When Ti2TaW5 (C2/m) (+3% biaxial strain in the (001) plane) is calculated with r²SCAN (remark: without LO-TO splitting), the highest Γ-point phonon frequency is 294 cm⁻¹.
When hexagonal ordered Nb2BSn0.5Ge0.5 (No. 187) is calculated with PET-MAD-S 1.6 (machine-learned potential) (remark: without LO-TO splitting), the highest Γ-point phonon frequency is 631 cm⁻¹.
We ran PET-OMat-S (machine-learned potential) on trigonal MgYIr2Ga2 (No. 164) and found that its K_0 is 105 GPa.
We ran HSE06 on tetragonal ordered Hf0.25Zr0.75GaSb (No. 107) and found that its formation enthalpy is -0.49 eV atom⁻¹.
We ran HSE06 on orthorhombic ordered In0.25Ga0.25Al0.5P (No. 38) and found that its calculated smallest direct gap is 2.244 eV.
We ran HSE06 on monoclinic Ga2Se3 and found that its calculated smallest direct gap is 2.125 eV. As measured, Ga2Se3 (Cc) has a band gap of 1.98 eV (β, 300 K, electrical).
When hexagonal ZnTe (No. 186) (uniaxial [11-20] strain of -0.75%) is calculated with PET-OMat-S (machine-learned potential), the directionally averaged lattice thermal conductivity κ_L at room temperature is 14.03 W/(m K), the phonon thermal conductivity perpendicular to the c-axis at room temperature is 13.86 W/(m K), the κ_ph ∥ c at room temperature is 14.37 W/(m K) and the direction-averaged lattice contribution to the thermal conductivity at room temperature with every element isotopically pure is 14.47 W/(m K). In the lab, unstrained ZnTe (F-43m) shows a thermal conductivity of 18 W/(m K) (300 K). In the lab, unstrained ZnTe (cubic, F-43m) shows a thermal conductivity of 0.18 W/(cm K), or 18 W/(m K) (300 K).
When W4MoC5 (P-6m2) is calculated with rVV10 (remark: doubtful: it includes the strain energy of another functional's geometry), the formation enthalpy is -0.11 eV atom⁻¹.
We ran r²SCAN+rVV10 on YZn2Ge (P4/mmm) (+1.6% biaxial strain in the (001) plane) and found that its calculated energy band gap is 0.00 eV.
When orthorhombic V5Pd (No. 65) is calculated with r²SCAN (remark: without LO-TO splitting), the highest Γ-point phonon frequency is 292 cm⁻¹.
When monoclinic MgOsO4 (No. 13) is calculated with HSE06, the calculated energy band gap is 0.00 eV.
We ran r²SCAN on tetragonal Zn2Pt5Cu (No. 139) and found that its bulk resistivity at room temperature is 11.2 uOhm cm.
When tetragonal Al3N2P (No. 119) is calculated with vdW-DF-cx, the volume per atom is 13.3 Å³/atom.
We ran r²SCAN+D3(BJ)-ATM on ZrS2Br2 (C2/m) (+1% biaxial strain in the (001) plane) and found that its volume per atom is 27.0 Å³/atom.
When tetragonal Pb2Fe2OS2F2 (No. 139) (under 6 GPa pressure) is calculated with LDA, the magnetic moment is 0.86 μ_B/atom.
We ran PBEsol on Rh3PtAl4 (Pmmm) and found that its θ_D^el is 453.4 K.